First-principles data

trigonal GaInAl2O6 in P-3m1
functional: MACE-MPA-0+D3(BJ) (machine-learned potential)
C44: 123.3 GPa
ν (Hill average): 0.298
longitudinal wave speed cL in a polycrystal: 7.711 km s⁻¹
speed of sound (shear waves, polycrystal): 4.138 km s⁻¹
Debye temperature from elastic wave velocities: 631.3 K

trigonal GaIn2PAs2 in P3m1
functional: GGA-PBEsol
C44: 27.98 GPa

trigonal ScInN2 in P3m1
functional: PET-MAD-S 1.6 (machine-learned potential)
C44: 53.83 GPa
ν (Hill average): 0.340
longitudinal wave speed cL in a polycrystal: 6.121 km s⁻¹
speed of sound (shear waves, polycrystal): 3.013 km s⁻¹
Debye temperature from elastic wave velocities: 408.7 K

CdHg2STe2 in P3m1
functional: Stillinger-Weber (force field)
C44: 16.72 GPa
ν (Hill average): 0.331
longitudinal wave speed cL in a polycrystal: 3.179 km s⁻¹
speed of sound (shear waves, polycrystal): 1.597 km s⁻¹
Debye temperature from elastic wave velocities: 170.6 K

CrMoN2 in P-3m1
functional: MACE-MPA-0 (machine-learned potential)
C44: 196.8 GPa

half-Heusler lithium zinc arsenide in F-43m
functional: revPBE
C44: 41.28 GPa
ν (Hill average): 0.200
longitudinal wave speed cL in a polycrystal: 4.781 km s⁻¹
speed of sound (shear waves, polycrystal): 2.927 km s⁻¹
Debye temperature from elastic wave velocities: 365.3 K

rhombohedral Sc2Cd3O6 in R3m
functional: SevenNet-0 (machine-learned potential)
C44: 20.38 GPa

rhombohedral Al2GaLuO6 in R3
functional: MACE-MPA-0 (machine-learned potential)
C44: 87.54 GPa
ν (Hill average): 0.294
longitudinal wave speed cL in a polycrystal: 6.944 km s⁻¹
speed of sound (shear waves, polycrystal): 3.751 km s⁻¹
Debye temperature from elastic wave velocities: 575.9 K

ZrCu2Au in Fm-3m
functional: GGA-PBE
C44: 81.83 GPa
ν (Hill average): 0.368

rhombohedral zinc silicon nitride in R3m
functional: PET-OMAD-S (machine-learned potential)
C44: 74.67 GPa

rutile tin dioxide in P42/mnm
functional: rigid-ion Morse (force field)
C44: 125.5 GPa
ν (Hill average): 0.269
lab value: C44 = 103.7 GPa (single crystal), Poisson's ratio = 0.29 (298 K)

rhombohedral copper aluminum ditelluride in R3m
functional: PET-MAD-S 1.6 (machine-learned potential)
C44: 19.03 GPa
ν (Hill average): 0.310
longitudinal wave speed cL in a polycrystal: 3.917 km s⁻¹
speed of sound (shear waves, polycrystal): 2.057 km s⁻¹
Debye temperature from elastic wave velocities: 226.8 K
lab value: CuAlTe2 (chalcopyrite, I-42d): Debye temperature = 303 K

cubic Pb2AgAu in Fm-3m
functional: GGA-PBE
C44: 12.00 GPa
ν (Hill average): 0.447

hexagonal Cd5Pd5Sr2 in P-6m2
functional: PET-OMAD-S (machine-learned potential)
C44: 32.88 GPa

rhombohedral VSi4C5 in R3m
functional: PET-OMat-S (machine-learned potential)
C44: 85.87 GPa
ν (Hill average): 0.241
longitudinal wave speed cL in a polycrystal: 10.37 km s⁻¹
speed of sound (shear waves, polycrystal): 6.058 km s⁻¹
Debye temperature from elastic wave velocities: 907.1 K

trigonal MgGeNAs in P3m1
functional: MACE-MPA-0 (machine-learned potential)
C44: 23.03 GPa
ν (Hill average): 0.303
longitudinal wave speed cL in a polycrystal: 5.522 km s⁻¹
speed of sound (shear waves, polycrystal): 2.935 km s⁻¹
Debye temperature from elastic wave velocities: 371.2 K

rhombohedral Nb2Hf2ZrN5 in R3m
functional: PET-OMAD-S (machine-learned potential)
C44: 194.2 GPa
ν (Hill average): 0.274
longitudinal wave speed cL in a polycrystal: 6.534 km s⁻¹
speed of sound (shear waves, polycrystal): 3.649 km s⁻¹
Debye temperature from elastic wave velocities: 542.4 K

Cu in Fm-3m
functional: GGA-PBEsol
C44: 92.17 GPa
ν (Hill average): 0.341
longitudinal wave speed cL in a polycrystal: 5.123 km s⁻¹
speed of sound (shear waves, polycrystal): 2.515 km s⁻¹
Debye temperature from elastic wave velocities: 374.3 K
lab value: C44 = 75 GPa (from elastic measurements), Poisson's ratio = 0.34 (polycrystal, 295 K), longitudinal speed of sound = 5.01 km/s (298 K), transverse speed of sound = 2.27 km/s (298 K), Debye temperature = 344 K (fcc)

cubic AgTi3 in Pm-3m
functional: GGA-PBE
C44: 32.20 GPa
ν (Hill average): 0.386
longitudinal wave speed cL in a polycrystal: 5.015 km s⁻¹
speed of sound (shear waves, polycrystal): 2.159 km s⁻¹
Debye temperature from elastic wave velocities: 281.7 K

tetragonal Mg3CdO4 in P-4m2
functional: PET-OMat-S (machine-learned potential)
C44: 56.31 GPa

rhombohedral AgNiCo2 in R3m
functional: MACE-MPA-0 (machine-learned potential)
C44: 50.80 GPa
ν (Hill average): 0.314
longitudinal wave speed cL in a polycrystal: 5.122 km s⁻¹
speed of sound (shear waves, polycrystal): 2.670 km s⁻¹
Debye temperature from elastic wave velocities: 379.7 K

Ga4P2AsSb in P-42m, on the lattice of In4P2AsSb
functional: GGA-PBE
remark: doubtful
C44: 27.66 GPa
ν (Hill average): 0.006
longitudinal wave speed cL in a polycrystal: 3.673 km s⁻¹
speed of sound (shear waves, polycrystal): 2.589 km s⁻¹
Debye temperature from elastic wave velocities: 270.3 K

rhombohedral Nb4TiC2N3 in R-3m
functional: PET-MAD-S 1.6 (machine-learned potential)
C44: 157.9 GPa

rhombohedral Sn2CdSrO6 in R3
functional: MACE-MPA-0 (machine-learned potential)
C44: 34.38 GPa
ν (Hill average): 0.328
longitudinal wave speed cL in a polycrystal: 5.324 km s⁻¹
speed of sound (shear waves, polycrystal): 2.692 km s⁻¹
Debye temperature from elastic wave velocities: 369.6 K

trigonal AlGaTlSb3 in P3m1
functional: PET-MAD-S 1.6 (machine-learned potential)
C44: 19.08 GPa

tetragonal Zr2CB in P4/mmm, lattice fixed to that of Zr2CN
functional: MACE-MPA-0 (machine-learned potential)
C44: 136.4 GPa
ν (Hill average): 0.279
longitudinal wave speed cL in a polycrystal: 8.725 km s⁻¹
speed of sound (shear waves, polycrystal): 4.831 km s⁻¹
Debye temperature from elastic wave velocities: 689.0 K

rhombohedral B3AlP2As2 in R3m
functional: PET-OMat-S (machine-learned potential)
C44: 55.76 GPa
ν (Hill average): 0.249
empirical-model Hv: 9.759 GPa
longitudinal wave speed cL in a polycrystal: 7.099 km s⁻¹
speed of sound (shear waves, polycrystal): 4.104 km s⁻¹
Debye temperature from elastic wave velocities: 554.0 K

rhombohedral Al2CTe in R3m
functional: GGA-PBEsol
C44: 20.52 GPa

fcc palladium
functional: optB88-vdW
C44: 62.89 GPa
lab value: C44 = 72 GPa (fcc, 300 K)

hexagonal AlGaIn2Se6 in P-6m2
functional: SevenNet-0+D3(BJ) (machine-learned potential)
C44: 19.22 GPa
ν (Hill average): 0.445
longitudinal wave speed cL in a polycrystal: 3.616 km s⁻¹
speed of sound (shear waves, polycrystal): 1.142 km s⁻¹
Debye temperature from elastic wave velocities: 133.3 K

CuAsTe2 in P-4m2
functional: PET-OMat-S (machine-learned potential)
C44: 2.04 GPa
ν (Hill average): 0.417

IrSn2 in Fm-3m
functional: GGA-PBE
C44: 30.82 GPa